Computed values

[PBEsol] N3RuZr2 (P-3m1): bulk modulus = 295 GPa
[BEEF-vdW] GeRu4Si3 (R3), P = 8 GPa: volume = 13.1 Å³/atom
[LDA] GaRh3 (I4/mmm): formation energy = -0.33 eV/atom
[r2SCAN] Cs3PS3 (R3m), uniaxial [1-100] strain of -0.75%: volume = 34.2 Å³/atom
[PBEsol+DMFT] CoIr (Fddd): largest lasting moment of a d shell in the paramagnet = 0.475 μB, largest instantaneous moment of a d shell = 1.566 μB, mass enhancement of the quasiparticles = 1.586
[SCAN+rVV10] B2In2NSb3 (P3m1): formation energy = 0.29 eV/atom
[HSE06] Na2O4Pd3 (Immm), under uniaxial strain of +2% in the [001] direction, other dimensions fixed: mean distance to the nearest neighbour = 2.105 Å, shortest distance from Na to its first shell of neighbours = 2.358 Å, longest distance from Na to its first shell of neighbours = 2.358 Å
[PET-OMat-S+D3(BJ) (machine-learned potential)] In2N4SnZn (I-4), +2.25% shear, axes [100] and [001]: lowest optical phonon at the zone centre (negative if imaginary) = 122.5 cm⁻¹
[LAK] RbLiZnF6 (P312), +0.75% uniaxial strain along [0001] (remark: doubtful: the average over energy may be far from the value at the Fermi level itself, and can even change the other way): density of states within about 0.2 eV of the Fermi level = 1.130 states/eV per atom
[r2SCAN] CaLiPb (I4/mmm) (remark: without LO-TO splitting): highest zone-center phonon frequency = 349 cm-1
[HSE06] PdRuZn2 (Fm-3m): density of states within about 0.2 eV of the Fermi level = 0.527 states/eV per atom, mean Fermi velocity = 6.518 10⁵ m/s, shear modulus (Hill average) = 78.39 GPa, Young's modulus (Hill average) = 204.5 GPa, elastic constant C11 = 242.0 GPa, elastic constant C12 = 140.6 GPa
[r2SCAN] BaMgTe2 (Pnma): density = 4.671 g/cm³, mean distance to the nearest neighbour = 2.973 Å, lattice constant a = 8.256 Å, lattice constant b = 4.615 Å, lattice constant c = 15.56 Å, mean distance from the Te site to its 2 nearest neighbours = 2.791 Å
[r2SCAN] BiCa2Sb2 (Immm), ε_biax = +2.4% in the (100) plane, all other strains zero: density of states within about 0.2 eV of the Fermi level = 0.430 states/eV per atom, energy relative to the unstrained cell = 10.26 meV/atom, mean in-plane stress, positive in tension = 2.103 GPa
[HSE12] monoclinic As2Te3: calculated band gap = 0.89 eV; vs measured: band gap 1.0 eV (monoclinic, 0 K)
[r2SCAN] B2Ga3P5 (R3m), lattice fixed to that of Ga3B2As5: mean distance to the nearest neighbour = 2.213 Å, mean distance from the P site to its first shell of neighbours = 2.308 Å
[r2SCAN] ReV (Pm-3m): phonon-limited resistivity at 300 K = 10.6 μΩ cm
[rSCAN] Al2Ru (Pnma) (remark: doubtful: it includes the strain energy of another functional's geometry): energy relative to the I4/mmm structure = 73.64 meV/atom
[PBEsol] Heusler FeCo2Ge (Fm-3m), +2.4% uniaxial strain along [110], other dimensions held: net magnetic moment = 1.37 μB/atom; vs measured: unstrained FeCo2Ge (full-Heusler, Fm-3m): saturation moment per atom 1.385 μB
[PBEsol] Na2TiO3 (Imm2): formation energy = -2.47 eV/atom; vs measured: Na2TiO3 (phase not stated): formation enthalpy -1551.6 kJ/mol (298.15 K)
[PET-OMAD-S (machine-learned potential)] YNiC2 (Amm2): shear modulus (Hill average) = 89.17 GPa, Young's modulus (Hill average) = 227.0 GPa, Poisson's ratio (Hill average) = 0.273, longitudinal speed of sound in a polycrystal = 6.889 km/s, transverse speed of sound in a polycrystal = 3.852 km/s, elastic Debye temperature = 559.9 K; vs measured: YNiC2 (Cm): Debye temperature 620 K (polycrystal, calorimetric, relaxation calorimetry)
[HSE06] AgAs2Ca2Cu (P-6m2): calculated smallest direct gap = 0.587 eV, hole mass (harmonic mean over directions) = 0.091 m_e
[r2SCAN] wurtzite CdSe (P6_3mc), ε_biax = -1% in the (10-10) plane: lattice constant c = 7.013 Å, density = 5.541 g/cm³, mean distance to the nearest neighbour = 2.649 Å, shortest distance from Cd to its first shell of neighbours = 2.649 Å, longest distance from Cd to its first shell of neighbours = 2.654 Å, strain normal to the (10-10) plane = 1.129 %; vs measured: unstrained CdSe (cadmoselite, hexagonal, P63mc): density 5.673 g/cm³ (298 K, X-ray cell volume); unstrained CdSe (wurtzite, P63mc): a = 4.299, c = 7.011 Å
[r²SCAN+rVV10] Cu2S4SnZn (I-42m): calculated smallest direct gap = 0.336 eV
[r²SCAN+D3(BJ)-ATM] Ag2ZnSiS4 (I-42m): lowest optical phonon at the zone centre (negative if imaginary) = 47.19 cm⁻¹, mean electronic relative permittivity = 5.915, long-wavelength refractive index (mean over directions) = 2.432